DFT results

| Compound | Space group | Case | Theory | Remark | Result | experimental value |
|---|---|---|---|---|---|---|
| GeBr$_{3}$ | R$\bar{3}$ | - | rev-vdW-DF2 | - | volume per atom 35.0 Å³/atom | - |
| B2 W$_{0.5}$Mo$_{0.5}$ | - | (001) plane strained biaxially by +2%, remaining dimensions unchanged | LDA | - | density of electronic states g(E) within roughly 0.2 eV on either side of the Fermi level 0.541 states/eV per atom; average Fermi velocity 6.252 10⁵ m/s; energy relative to the unstrained structure 24.65 meV/atom; ⟨σ$_{∥}$⟩ (tension positive) 13.63 GPa | - |
| CsCl-type LaSb | - | - | LAK | - | formation energy -1.08 eV/atom | LaSb (Fm-3m): formation enthalpy -261.1 kJ/mol (300 K, direct-reaction isoperibol calorimetry) |
| Ba$_{2}$AgAu$_{4}$Sb$_{3}$ | P$\bar{4}$m2 | uniaxially strained by +2.25% along [110] | MACE-MPA-0 (machine-learned potential) | - | volume per atom 27.0 Å³/atom | - |
| YTiNbIr2 | I-4m2 | - | GGA-PBEsol | - | bulk modulus B 170 GPa | - |
| MoIrNi | P2$_{1}$/m | ε$_{biax}$ = -1% in the (001) plane | SOGGA | - | density of electronic states g(E) within roughly 0.2 eV on either side of the Fermi level 0.755 states/eV per atom | - |
| Ti$_{6}$MoFe | I4/mmm | uniaxially strained by +1.5% along [001] | LDA | - | density of electronic states g(E) within roughly 0.2 eV on either side of the Fermi level 1.427 states/eV per atom | - |
| RbMnSb | P4/nmm | - | DD-r2SCANH | - | calculated band gap 1.64 eV | - |
| In$_{4}$Ga$_{2}$P$_{3}$As$_{3}$ | P3m1 | - | GGA-PBEsol | - | lowest optical phonon frequency at Γ (imaginary shown as negative) 30.83 1/cm | - |
| Co$_{4}$NiCu$_{5}$ | P3m1 | - | GGA-PBEsol | - | calculated band gap 0.00 eV | - |
| AgAuNiBi | P3m1 | - | PET-OMat-S (machine-learned potential) | - | c$_{11}$ 68.99 GPa; c$_{12}$ 69.09 GPa; c$_{13}$ 80.49 GPa; c$_{33}$ 121.6 GPa; c$_{44}$ -12.50 GPa | - |
| ZrFe$_{2}$Pd$_{9}$ | P4/mmm | - | PET-OMat-S (machine-learned potential) | - | volume per atom 15.2 Å³/atom | - |
| BaSi$_{2}$ | P4$_{3}$32 | ε$_{biax}$ = +1.5% in the (001) plane | r²SCAN | - | energy relative to the unstrained structure 3.447 meV/atom; ⟨σ$_{∥}$⟩ (tension positive) 1.477 GPa | - |
| YbPd2Pt | P4/mmm | -0.8% biaxial strain in the (001) plane | r2SCAN+D3(BJ)-ATM | - | volume per atom 16.6 Å³/atom | - |
| HfTiZr$_{4}$Si$_{4}$ | P4/m | - | HSE | - | formation energy -0.94 eV/atom | - |
| C$_{18}$H$_{12}$N$_{4}$ | P$\bar{1}$ | ε$_{biax}$ = -1.5% in the (001) plane | r2SCAN+D3(BJ) | doubtful | directional harmonic mean hole mass ⟨1/m$_{h}$*⟩⁻¹ 0.721 m_e | - |